Calculated properties

When Hg<sub>3</sub>K<sub>2</sub>Ge<sub>2</sub>Se<sub>8</sub> in Aea2, no. 41 is calculated with r2SCAN+rVV10, the atomic volume is 28.7 A^3/atom. In the lab, it shows a volume of 28.50 Å³/atom (diffraction).
When Al<sub>8</sub>Mg<sub>3</sub>Na in P3m1, no. 156 is calculated with r2SCAN, the density is 2.30 g/cm^3, the energy relative to the most stable decomposition products is 16 meV/atom, the E<sub>coh</sub> per atom is 2.91 eV atom⁻¹ and the Fermi-level density of states is 0.43 per eV per atom.
When ThAs in Fm-3m, no. 225 is calculated with r2SCAN, the enthalpy of formation is -1.60 eV atom⁻¹.
When Ag<sub>3</sub>AsSe<sub>3</sub> in R3c, no. 161 is calculated with r2SCAN, the density is 6.29 g/cm^3, the energy relative to the most stable decomposition products is 18 meV/atom and the E<sub>coh</sub> per atom is 2.86 eV atom⁻¹.
When a neutral V<sub>O</sub> center in TiCd<sub>2</sub>O<sub>4</sub> in Pbam, no. 55 (O-rich) is calculated with r2SCAN, the ΔE<sub>f</sub> is 3.93 eV.
We ran r2SCAN on AuCa<sub>2</sub>Si<sub>3</sub> in Fmmm, no. 69 and found that its shear modulus is 55 GPa and its Young's modulus E is 132 GPa.
We ran r2SCAN+rVV10 on Sr3Pt2 in R-3 and found that its enthalpy of formation is -0.77 eV atom⁻¹.
We ran r2SCAN on Heusler SnPd<sub>2</sub>Y and found that its net magnetic moment μ is 0.00 μB per atom.
We ran band alignment in G0W0 (on r2SCAN's bands) on the (100) BeZnO<sub>2</sub> surface in Pna2<sub>1</sub>, no. 33 (remark: about 0.5 eV more on a face of like energy) and found that its G₀W₀ ionisation potential (IP) is 8.34 eV and its depth of the G0W0 conduction band minimum below the vacuum level at the most stable surface is 2.60 eV.
When WSrN<sub>3</sub> in P1, no. 1 is calculated with r2SCAN, the net magnetic moment μ is 0.00 μB per atom.
We ran r2SCAN on RhGeTe in Pbca, no. 61 and found that its enthalpy of formation is -0.52 eV atom⁻¹.
We ran r2SCAN on the (111) GaZnMn<sub>2</sub> surface in P4/mmm, no. 123 and found that its work function is 4.42 eV.
We ran r2SCAN on the (0001) Rh<sub>2</sub>CaSi surface in P6<sub>3</sub>/mmc, no. 194 and found that its work function is 2.82 eV.
When the (001) Mg<sub>2</sub>O<sub>5</sub>S surface in C2/m, no. 12 is calculated with r2SCAN, the surface formation energy is 0.55 J m-2.
When Sn<sub>4</sub>RhMg in I4/mcm, no. 140 is calculated with r2SCAN, the net magnetic moment μ is 0.00 μB per atom.
When TbRh2Ge2 in I4/mmm is calculated with r2SCAN, the shear modulus is 72 GPa and the Young's modulus E is 186 GPa.